Calculated properties

We ran DFT (PBEsol) on GeSb2Se2Te2 [Imm2] and found that its cell length a is 5.801 angstrom, its lattice parameter b is 5.882 angstrom, its c is 11.71 angstrom, its crystallographic density D_x is 6.059 g cm⁻³ and its average nearest-neighbor distance is 2.715 angstrom. We ran DFT (PBEsol) on CdZrNi2In [Cmmm] (-0.5% [001] uniaxial strain) and found that its cell length a is 9.541 angstrom, its lattice parameter b is 9.872 angstrom, its c is 3.524 angstrom, its crystallographic density D_x is 8.723 g cm⁻³, its average nearest-neighbor distance is 2.574 angstrom and its shortest center-to-vertex distance in the Cd coordination polyhedron is 2.697 angstrom. When ScFe6Ga6 [Immm] is calculated with DFT (PBE), the cell length a is 4.988 angstrom, the lattice parameter b is 8.428 angstrom and the c is 8.594 angstrom. As measured, it has a = 5.009, b = 8.431, c = 8.613 Å (diffraction, on the paper's own axes). When ordered Hf0.5Zr0.25Ti0.25O2 [I-4] is calculated with DFT (PBEsol), the cell length a is 5.007 angstrom, the c is 10.36 angstrom, the crystallographic density D_x is 7.981 g cm⁻³, the average nearest-neighbor distance is 1.973 angstrom, the shortest center-to-vertex distance in the Ti coordination polyhedron is 1.850 angstrom and the longest Ti–neighbour distance in the first coordination sphere is 1.850 angstrom. When BAl3N4 [P-43m] (pressure: 4 GPa) is calculated with DFT (PBEsol), the cell length a is 4.172 angstrom, the crystallographic density D_x is 3.378 g cm⁻³, the average nearest-neighbor distance is 1.725 angstrom and the mean B-site bond distance (CN = 4) is 1.639 angstrom. We ran DFT (PBE) on BaTiO3 [Amm2] and found that its cell length a is 3.974 angstrom, its lattice parameter b is 5.770 angstrom, its c is 5.816 angstrom, its crystallographic density D_x is 5.806 g cm⁻³, its average nearest-neighbor distance is 2.065 angstrom and its shortest center-to-vertex distance in the Ba coordination polyhedron is 2.774 angstrom. As measured, BaTiO3 (Amm2) has a = 3.986, b = 5.674, c = 5.69 Å (diffraction, on the paper's own axes). As measured, BaTiO3 (perovskite, P4mm) has a density of 6.02 g/cm³. When SiC [R-3m] (+0.8% [11-20] uniaxial strain) is calculated with DFT (PBE), the cell length a is 3.100 angstrom, the c is 16.02 angstrom, the crystallographic density D_x is 2.983 g cm⁻³, the average nearest-neighbor distance is 1.762 angstrom, the shortest center-to-vertex distance in the C coordination polyhedron is 1.615 angstrom and the longest C–neighbour distance in the first coordination sphere is 1.615 angstrom. In experiments on unstrained SiC (α, P63mc), the density is 3.2 g/cm³ (ceramic, sintered). We ran DFT (PBE) on TiFeCoPt [P4mm] (+2% [110] uniaxial strain) and found that its cell length a is 3.169 angstrom, its c is 5.479 angstrom, its crystallographic density D_x is 10.80 g cm⁻³, its average nearest-neighbor distance is 2.517 angstrom, its shortest center-to-vertex distance in the Ti coordination polyhedron is 2.517 angstrom and its longest Ti–neighbour distance in the first coordination sphere is 2.685 angstrom. When In5AlP6 [P-4m2] (pressure: 6 GPa) is calculated with r2SCAN meta-GGA, the cell length a is 4.026 angstrom, the c is 17.07 angstrom, the crystallographic density D_x is 4.723 g cm⁻³ and the average nearest-neighbor distance is 2.453 angstrom. We ran DFT (PBE) on WNiAl3 [I4mm] (pressure: 7.5 GPa) and found that its cell length a is 3.078 angstrom, its c is 14.33 angstrom, its crystallographic density D_x is 7.915 g cm⁻³, its average nearest-neighbor distance is 2.562 angstrom, its shortest center-to-vertex distance in the Ni coordination polyhedron is 2.487 angstrom and its longest Ni–neighbour distance in the first coordination sphere is 3.078 angstrom. We ran DFT (PBEsol) on Fe7Co5Ni2 [P2/m] and found that its cell length a is 6.168 angstrom, its lattice parameter b is 2.786 angstrom, its c is 9.084 angstrom, its crystallographic density D_x is 8.691 g cm⁻³, its average nearest-neighbor distance is 2.407 angstrom and its conventional unit cell angle β is 100.6 °. When LiCuO2 [P3m1] is calculated with DFT (PBEsol), the cell length a is 2.958 angstrom, the c is 4.977 angstrom, the crystallographic density D_x is 4.512 g cm⁻³, the average nearest-neighbor distance is 1.927 angstrom, the shortest center-to-vertex distance in the Cu coordination polyhedron is 1.939 angstrom and the longest Cu–neighbour distance in the first coordination sphere is 2.053 angstrom. When ordered In0.75Ga0.25Te0.5Se0.5 [P3m1] is calculated with PBE+D3(BJ), the cell length a is 4.121 angstrom, the c is 16.72 angstrom, the crystallographic density D_x is 5.587 g cm⁻³, the average nearest-neighbor distance is 2.710 angstrom, the shortest center-to-vertex distance in the In coordination polyhedron is 2.637 angstrom and the longest In–neighbour distance in the first coordination sphere is 2.817 angstrom. We ran DFT-LDA on ordered InTe0.25Se0.5S0.25 [Fmm2] and found that its cell length a is 6.668 angstrom, its lattice parameter b is 11.19 angstrom, its c is 11.17 angstrom, its crystallographic density D_x is 6.188 g cm⁻³, its average nearest-neighbor distance is 2.761 angstrom and its shortest center-to-vertex distance in the Te coordination polyhedron is 2.791 angstrom. We ran r2SCAN meta-GGA on Ga4C [R-3m] and found that its cell length a is 7.505 angstrom, its c is 17.14 angstrom, its crystallographic density D_x is 5.200 g cm⁻³, its average nearest-neighbor distance is 2.048 angstrom, its shortest center-to-vertex distance in the Ga coordination polyhedron is 2.098 angstrom and its longest Ga–neighbour distance in the first coordination sphere is 2.652 angstrom. We ran DFT (PBE) on TiSiO4 [Cmmm] (+1% biaxial strain in the (001) plane) and found that its cell length a is 6.359 angstrom, its lattice parameter b is 6.424 angstrom, its c is 2.790 angstrom, its crystallographic density D_x is 4.078 g cm⁻³, its average nearest-neighbor distance is 1.847 angstrom and its shortest center-to-vertex distance in the O coordination polyhedron is 1.817 angstrom.